As4GeS7 (P-3m1, No. 164) (on the lattice of GeSb4S7) was studied in GLLB-SC (remark: doubtful), where its hole mass (harmonic mean over directions) equals 1.080 m_e. Within OFR2, HfCuGa intermetallic (P-62m, No. 189) is found to have a density of states within about 0.2 eV of the Fermi level of 0.274 states/eV per atom. Within PET-MAD-S 1.6 (machine-learned potential), Co4Ru5 intermetallic (I4/mmm, No. 139) is found to have a volume of 12.0 Å³/atom. Within revTPSS, HgPb3Se2Te2 (Cmmm, No. 65) is found to have an energy of formation of -0.35 eV/atom. YScGaN3 (Imm2) was studied in DFT-PBEsol, where its energy of formation equals -1.28 eV/atom. Within MACE-MPA-0 (machine-learned potential), TiCo4Al5 (P4/mmm) is found to have an energy of formation of -0.57 eV/atom. cadmium mercury zinc selenide (Cd3HgZn4Se8) (R3m, No. 160) (at 1.5 GPa) was studied in DFT-HSE06, where its theoretical band gap equals 1.17 eV. D022 Pd3Ta (I4/mmm, No. 139) (-0.5% biaxial strain in the (110) plane) was studied in EAM (force field), where its volume equals 15.6 Å³/atom. As measured, unstrained Pd3Ta (I4/mmm) has a volume of 15.01 Å³/atom (diffraction). Within PET-OMat-S+D3(BJ) (machine-learned potential), S5SeSn2Ti (Cm, No. 8) is found to have a volume of 21.7 Å³/atom. cesium lanthanum zinc fluoride (CsLaZnF6) (P312, No. 149) was studied in DFT-PBEsol, where its mean electron mass equals 0.61 m_e. tin nickel fluoride (Sn2NiF6) (P-3, No. 147) (spins ferromagnetic) was studied in DFT-r2SCAN, where its theoretical band gap equals 2.78 eV. barium manganese germanide (BaMn2Ge2) (I4/mmm, No. 139) (-2% biaxial strain in the (001) plane) was studied in DFT-PBEsol, where its volume equals 20.0 Å³/atom. pyrite-type N2Si (-1.2% biaxial strain in the (001) plane) was studied in GFN1-xTB (tight binding), where its theoretical smallest direct gap equals 7.034 eV. Cl4Cs2F2Ti (C2/m, No. 12) was studied in DFT (LDA), where its energy of formation equals -2.68 eV/atom. Within DFT-PBEsol, NiCu (Pm-3m) is found to have an energy of formation of 0.09 eV/atom. Pt3AuGa4 (P4/mmm) was studied in BEEF-vdW, where its density of states within about 0.2 eV of the Fermi level equals 0.357 states/eV per atom. Pd3Pb4 intermetallic (C2/m, No. 12) was studied in SevenNet-0 (machine-learned potential) (remark: without LO-TO splitting), where its top optical phonon equals 118 cm-1. Within DFT-HSE06, In8As7Sb (P-4m2) (+3.6% biaxial strain in the (001) plane, other dimensions held) (remark: doubtful: the k-mesh, or the interpolation on it, may be too coarse) is found to have an energy relative to the unstrained cell of 27.09 meV/atom and a mean in-plane stress, positive in tension of 3.649 GPa. C28H14O6 (P21/c) (at 4 GPa) was studied in MVS, where its hole mass (harmonic mean over directions) equals 1.865 m_e. C6H8N2O2 (P21/c) was studied in HSE06+D3, where its lattice constant a equals 4.102 Å, its lattice constant b equals 8.868 Å, its lattice constant c equals 8.761 Å, its density equals 1.498 g/cm³, its mean distance to the nearest neighbour equals 1.162 Å and its β of the conventional cell equals 102.9 °. In experiments on it, a = 3.997, b = 8.918, c = 8.925 Å (single crystal, 173 K, single-crystal X-ray diffraction, on the paper's own axes). barium tantalum oxide (Ba2TaO4) (I4/mmm, No. 139) (-0.8% uniaxial strain along [001]) was studied in r²SCAN+rVV10, where its volume equals 15.8 Å³/atom. lithium germanide (LiGe2) (R-3m, No. 166) was studied in DFT-r2SCAN, where its lowest optical phonon at the zone centre (negative if imaginary) equals 190.5 cm⁻¹. ZrPtSe2Te2 (Cm) was studied in mBEEF (remark: doubtful: it includes the strain energy of another functional's geometry), where its energy of formation equals -0.79 eV/atom. Within DFT-HSE06, Zr4GaSi (I422) is found to have a lowest optical phonon at the zone centre (negative if imaginary) of 110.5 cm⁻¹. calcium rhenium fluoride (CaReF6) (R-3, No. 148) was studied in DFT-PBEsol (remark: doubtful), where its lattice constant a equals 5.720 Å. Within PET-OMat-S (machine-learned potential), Y4PdAu2Zn (R-3m) (-2% uniaxial strain along [11-20]) is found to have an energy relative to the unstrained cell of 2.173 meV/atom and a uniaxial stress, positive in tension of -1.515 GPa. Within DFT-PBEsol, CdMnGe (P4/nmm) (on the lattice of CdMnSi) is found to have a theoretical band gap of 0.00 eV. Within G0W0+BSE, SnH8 (I-4m2) (at 1 GPa) is found to have a binding energy of the lowest direct exciton of 0.946 eV, an energy of the lowest bright exciton of 7.824 eV and a refractive index at 589 nm with excitons of 1.642. Within DFT-r2SCAN, ordered Ta0.5Nb0.5Co2 (P-3m1, No. 164) is found to have a density of states within about 0.4 eV of the Fermi level of 1.196 states/eV per atom, a spin polarisation near the Fermi level of -16.03 % and a largest spin moment on one atom of 1.767 μB. ClFNa (I4/mmm, No. 139) was studied in DFT-HSE06, where its theoretical smallest direct gap equals 3.705 eV. barium iridium platinum selenide (BaIrPtSe6) (P312, No. 149) was studied in DFT-r2SCAN, where its density equals 6.382 g/cm³, its mean distance to the nearest neighbour equals 2.554 Å, its lattice constant a equals 6.386 Å, its lattice constant c equals 7.355 Å and its mean distance from the Se site to its 2 nearest neighbours equals 2.468 Å. Within AM05, iron boride (FeB2) (P6/mmm, No. 191) is found to have a density of states within about 0.2 eV of the Fermi level of 0.665 states/eV per atom, a mean Fermi velocity of 3.330 10⁵ m/s, a spin polarisation near the Fermi level of -44.69 % and a largest spin moment on one atom of 0.580 μB.